DFT results

Formula  Space group  System  Functional  Remark  Result  experimental value
CN3Nb4  Pmmm  -  SevenNet-0 (machine-learned potential)  -  lowest optical-branch frequency at the BZ center (negative for an imaginary mode) -127.9 cm^-1  -
KCu7O4  C2/m  -  PBE+D3(BJ)  -  directional harmonic mean hole mass ⟨1/m_h*⟩⁻¹ 1.087 m₀  -
CNNbTi  R3m  in the unit cell of ZrNbCN  revTPSS  -  electronic DOS in a window of about ±0.2 eV centered on the Fermi energy 0.393 states/eV per atom; avg. Fermi velocity v_F 5.594 10⁵ m/s  -
zinc-blende MgSe  -  -  PBE0  -  calculated direct band gap 4.202 eV  band gap = 4.0 eV (zincblende)
ordered Ta0.5Nb0.5C  P4/mmm  biaxial ε_∥ = -0.75%, (110) plane  DFT-PBEsol  -  electronic DOS in a window of about ±0.2 eV centered on the Fermi energy 0.328 states/eV per atom; avg. Fermi velocity v_F 8.722 10⁵ m/s; total energy per atom referenced to zero strain 3.679 meV atom⁻¹; mean in-plane stress (negative in compression) -6.655 GPa  -
ordered In0.5Ga0.5N  P3m1  P = 6 GPa  DFT-PBE  -  V/N 13.3 Å³ per atom  -
KLaO2  R-3m  biaxial ε_∥ = +1.2%, (10-10) plane  DFT (LDA)  -  length of lattice vector a 3.655 Å; c-axis lattice parameter 18.35 Å; ρ 4.882 g/cc; average nearest-neighbor distance 2.514 Å; distance from potassium to the closest atom in its first coordination shell 2.811 Å; longest K–X distance (X = first-shell neighbor) 2.843 Å  unstrained KLaO2 (α-NaFeO2 type, R-3m): a = 3.7, c = 18.71 Å (X-ray powder diffraction), density = 4.68 g/cm³ (powder, directly measured, not X-ray density)
ordered Al0.25Ga0.75Sb0.25P0.75  R3m  -  DFT-PBE  -  ΔE_f -0.34 eV per atom  -
TiPtSe4  -  sheet  DFT-PBEsol  doubtful  vacuum work function 4.91 eV  -
CdZn3S2Se2  P3m1  -2.4% biaxial strain in the (0001) plane  DFT-PBE  doubtful  static ε_r 10.5  -
Pd  Fm-3m  -  DFT-PBEsol  -  V/N 14.5 Å³ per atom  volume = 14.71 Å³/atom (diffraction)
LiO3Ta  P4/mbm  -  CHGNet 0.3.0 (machine-learned potential)  -  V/N 11.7 Å³ per atom  LiO3Ta (R3c): volume = 10.57 Å³/atom (293 K, diffraction)